Simulation summary

## trigonal ordered In<sub>0.25</sub>Ga<sub>0.75</sub>Te<sub>0.75</sub>S<sub>0.25</sub> (P3m1, no. 156), biaxially strained by +2% in the (0001) plane, cell otherwise fixed
rVV10 results
remark: without LO-TO splitting
highest zone-center phonon: 260 cm⁻¹

## trigonal Re4 S3 Se5 (P3m1, trigonal), fixed W<sub>4</sub>S<sub>3</sub>Se<sub>5</sub> cell
rVV10 results
remark: without LO-TO splitting
highest zone-center phonon: 346 cm⁻¹

## tetragonal LiZn<sub>2</sub>ScO<sub>4</sub> (I-42m, no. 121), at the lattice parameters of LiZn<sub>2</sub>AlO<sub>4</sub>
DFT (PBEsol) results
remark: without LO-TO splitting
highest zone-center phonon: 635 cm⁻¹

## rocksalt InSe (Fm-3m, no. 225), biaxially strained by +0.75% in the (001) plane
DFT (PBEsol) results
remark: doubtful: the k-mesh, or the interpolation on it, may be too coarse; without LO-TO splitting
highest zone-center phonon: 109 cm⁻¹
lab value: unstrained InSe (gamma (layered), R3m): highest zone-centre phonon 227 cm⁻¹ (Raman)

## NbTi5C6 (P-3m1), +3% uniaxial strain along [0001]
GFN1-xTB (tight binding) results
remark: without LO-TO splitting
highest zone-center phonon: 616 cm⁻¹

## cubic ZnRh<sub>2</sub>In (Fm-3m, no. 225)
DFT (r2SCAN) results
remark: without LO-TO splitting
highest zone-center phonon: 207 cm⁻¹

## monoclinic RbHS (P2<sub>1</sub>/m, no. 11)
DFT (r2SCAN) results
remark: without LO-TO splitting
highest zone-center phonon: 2657 cm⁻¹

## cubic VGe (P2<sub>1</sub>3, no. 198), at the lattice parameters of RuGe
HISS results
remark: without LO-TO splitting
highest zone-center phonon: 347 cm⁻¹

## MgMo2Se4 (Fd-3m)
DFT (PBEsol) results
remark: not the ground state; without LO-TO splitting
highest zone-center phonon: 282 cm⁻¹

## monoclinic TlNbOBr<sub>4</sub> (C2, no. 5), at a pressure of 3 GPa
rVV10 results
remark: without LO-TO splitting
highest zone-center phonon: 608 cm⁻¹

## rhombohedral Sr<sub>3</sub>Sc<sub>4</sub>O<sub>9</sub> (R-3, no. 148)
MACE-MPA-0 (machine-learned potential) results
remark: without LO-TO splitting
highest zone-center phonon: 725 cm⁻¹

## orthorhombic PtPdGeSi (Pmn2<sub>1</sub>, no. 31)
DFT (PBEsol) results
remark: without LO-TO splitting
highest zone-center phonon: 390 cm⁻¹

## rhombohedral ordered Ge<sub>0.375</sub>Si<sub>0.625</sub> (R3m, no. 160), +1.6% [0001] uniaxial strain, lateral dimensions fixed
HSE12s results
remark: without LO-TO splitting
highest zone-center phonon: 502 cm⁻¹

## Sn3SSe2 (C2/c)
DFT (PBEsol) results
remark: without LO-TO splitting
highest zone-center phonon: 174 cm⁻¹

## monoclinic In<sub>2</sub>BNP<sub>2</sub> (Cm, no. 8)
DFT (r2SCAN) results
remark: without LO-TO splitting
highest zone-center phonon: 923 cm⁻¹

## cubic YMgAl<sub>4</sub> (F-43m, no. 216)
HISS results
remark: without LO-TO splitting
highest zone-center phonon: 397 cm⁻¹